Benchmark for La2Sn5 (Cmmm)

### Volume
| source | value | notes |
|---|---|---|
| experiment | 27.70 Å³/atom | 293 K, diffraction |
| GGA-PBE | 28.57 Å³/atom | calculated |
| r²SCAN+rVV10 | 28.01 Å³/atom | calculated |
| r²SCAN | 28.5 Å³/atom | calculated |